Calculations on monoclinic MgCd2ZnTe4(010) surface (space group #8) (film thickness 11.5 Å) with MS2 yield an ionization energy of 5.55 eV. As measured, NiTiO3 (R-3) has an ordered moment of 2.25 μB (powder, for Ni, neutron diffraction). Calculations on ilmenite nickel titanium trioxide (space group #148) with DFT-LDA (remark: not the ground state) yield a maximum local spin moment of 1.466 μB.